[PBE] Y2Re2AlSb (space group Amm2), (010) surface, 6.3 Å film: vacuum work function = 3.83 eV
[PBEsol] tantalum diarsenide (110) (space group C2/m, no. 12), film 6.2 angstroms in thickness: vacuum work function = 4.97 eV
[LDA] cobalt monosilicide, film with its surfaces parallel to the (001) planes, film thickness ~9 Å: vacuum work function = 4.83 eV
[PBEsol+D3(BJ)] ZnAg₃ (0001) (space group P6₃/mmc, no. 194), film 11.6 angstroms in thickness: vacuum work function = 4.72 eV
[PBEsol] indium, film with its surfaces parallel to the (111) planes, film thickness ~9 Å: vacuum work function = 3.96 eV
[PBE] hexagonal nickel(II) telluride (11-20), film 7.9 angstroms in thickness: vacuum work function = 4.45 eV
[PBEsol] Ag₂CuIn (100) (space group I-4m2, no. 119), film 8.1 angstroms in thickness: vacuum work function = 4.39 eV
[rev-vdW-DF2] NbWS₄ (space group Pmma, no. 51), two-dimensional structure, number of layers: 1: vacuum work function = 6.07 eV
[PBEsol] Bi₂Sb₂SeTe₅, Cd on the Sb site (next to 1 Se and 5 Te) in a sheet, 1 of 4 replaced (remark: doubtful): vacuum work function = 5.12 eV
[RPBE] hafnium mononitride (10-10) (space group P6₃/mmc, no. 194), film 10.8 angstroms in thickness: vacuum work function = 3.61 eV; vs experiment: HfN (Fm-3m): work function 3.7 eV
[LDA] FeGa (110) (space group Pm-3m, no. 221), film 8.1 angstroms in thickness: vacuum work function = 4.78 eV
[PBEsol] ordered Sn₀.₅Ge₀.₅ (0001) (space group R-3m, no. 166), hydrogen-terminated film, 14.1 Å thick: vacuum work function = 4.45 eV
[LDA] WSSe (space group P3m1, no. 156), two-dimensional structure, N = 4 layers (remark: doubtful): vacuum work function = 4.68 eV
[PBE] TiMo₂ (010) (space group Fmmm, no. 69), film 6.9 angstroms in thickness: vacuum work function = 4.63 eV
[PBE] PdNiSi₂ (010) (space group P2₁/m, no. 11), film 5.1 angstroms in thickness: vacuum work function = 4.53 eV
[PBEsol] Co₂AsI (11-20) (space group P-6m2, no. 187), film 5.4 angstroms in thickness: vacuum work function = 4.80 eV
[optB86b-vdW] Pd (space group Fm-3m), (111) surface, 11.2 Å film: vacuum work function = 5.46 eV; vs experiment: work function 5.44 eV ((111) face)
[PBEsol] CoCuAl₂ (100) (space group Pmn2₁, no. 31), film 6.2 angstroms in thickness: vacuum work function = 4.76 eV
[PBE] TiSi (space group Cmmm), (100) surface, 16.3 Å film: vacuum work function = 3.80 eV
[revPBE] beta-tin Si (space group I41/amd), (001) surface, 16.5 Å film: vacuum work function = 4.17 eV; vs experiment: Si (Fd-3m): work function 4.85 eV (single crystal, (001) face, 2x1 reconstructed clean surface)
[revPBE] ordered Hf₁.₅Ti₀.₅N (010) (space group Amm2, no. 38), film 11.2 angstroms in thickness: vacuum work function = 2.95 eV
[PBEsol] NbC (space group P63/mmc), (11-20) surface, 4.7 Å film: vacuum work function = 4.10 eV; vs experiment: NbC (Fm-3m): work function 3.8 eV
[PBEsol] W₆Mo (110) (space group C2/m, no. 12), film 8.6 angstroms in thickness: vacuum work function = 4.64 eV
[PBE] ordered Hf₀.₅Ti₀.₅Si₂ (010) (space group Amm2, no. 38), film 5.4 angstroms in thickness: vacuum work function = 4.49 eV